Simulation summary

Li₄Ti₂SnSiO₁₀ (space group P-4m2, tetragonal) by SevenNet-l3i5 (machine-learned potential) (remark: without LO-TO splitting) => top optical phonon 876 cm⁻¹
wurtzite cadmium selenide (space group P6₃mc, hexagonal), +0.8% biaxial strain in the (11-20) plane by PBE+D3(BJ) (remark: without LO-TO splitting) => top optical phonon 183 cm⁻¹
GeBi₂Te₄, 2D form, +2% biaxial strain in its plane by r²SCAN (remark: without LO-TO splitting) => top optical phonon 146 cm⁻¹
gallium arsenide, -1% uniaxial strain along [111] by PBE (remark: without LO-TO splitting) => top optical phonon 261 cm⁻¹ [measured: unstrained GaAs (F-43m): highest zone-centre phonon = 269 cm⁻¹ (far-infrared ellipsometry)]
CuPt-ordered InGaP₂ (space group R3m, rhombohedral), +0.75% biaxial strain in the (0001) plane by GFN1-xTB (tight binding) (remark: without LO-TO splitting) => top optical phonon 340 cm⁻¹ [measured: unstrained InGaP2 (alloy, F-43m): highest zone-centre phonon = 372 cm⁻¹ (infrared transmission)]
naquite (iron monosilicide), +1.6% biaxial strain in the (001) plane, other dimensions held by r²SCAN (remark: without LO-TO splitting) => top optical phonon 468 cm⁻¹ [measured: unstrained FeSi (cubic B20, P213): highest zone-centre phonon = 454 cm⁻¹ (single crystal, 4 K, far-infrared reflectivity)]
Al₃As₂Sb (space group I-4m2, tetragonal), +1% biaxial strain in the (001) plane by PBE (remark: without LO-TO splitting) => top optical phonon 352 cm⁻¹
titanium orthosilicate (space group F-43m, cubic) by SevenNet-l3i5 (machine-learned potential) (remark: without LO-TO splitting) => top optical phonon 1031 cm⁻¹